Calculated properties

| formula | symmetry | system | expt. | theory | remark | net spin moment [μ_B/atom] |
|---|---|---|---|---|---|---|
| Cr5CsSe8 | No. 12 | under 0.5 GPa | - | OFR2 | - | 1.1 |
| dipotassium hexabromoosmate (K2OsBr6) | No. 225 | +1% uniaxial strain parallel to [111] | - | HSE | - | 0.2 |
| perovskite VScO3 | - | +1% uniaxial strain parallel to [010] | - | GGA-PBEsol | - | 0.4 |
| CoPd3 | No. 194 | - | CoPd3 (phase not stated): saturation moment per atom 0.84 μB | GGA-PBEsol | - | 0.8 |
| Fe2LuO4 | No. 166 | - | net moment 0.414 μB/atom (a saturated moment, from the magnetisation) | rev-vdW-DF2 | - | 1.3 |
| MnCaPH | No. 186 | lattice fixed to that of CaZnPH | - | PBEsol+SOC | - | 1.0 |
| Mn3CdSe2Te2 | No. 160 | lattice fixed to that of CdZn3Se2Te2 | - | HSE | - | 1.9 |
| RuFeO4 | No. 109 | lattice fixed to that of FeSbO4 | - | GGA-PBEsol | doubtful | 0.0 |
| CrLiCs2Br6 | No. 164 | ↑↑ spin arrangement | - | LDA+U | - | 0.3 |
| CaFeIrGe2 | I-4m2 | +1.5% biaxial strain in the (100) plane | - | HISS | - | 0.7 |
| Cr2Ti3C2N3 | No. 107 | under 12 GPa | - | r²SCAN | - | 0.5 |
| ZnPd4Co | No. 123 | - | - | r²SCAN | doubtful: the cell isn't fully relaxed | 0.5 |
| CoGaF6 | No. 148 | +0.75% uniaxial strain parallel to [0001] | - | GGA-PBEsol | - | 0.5 |
| CuFeBi | P4/nmm | - | - | rVV10 | - | 0.8 |
| UAsTe | No. 129 | - | UAsTe (I4/mmm): saturation moment per atom 0.43 μB (magnetization) | GGA-PBEsol | - | 0.7 |
| AlNi6Fe5 | No. 71 | - | - | HSE | - | 1.6 |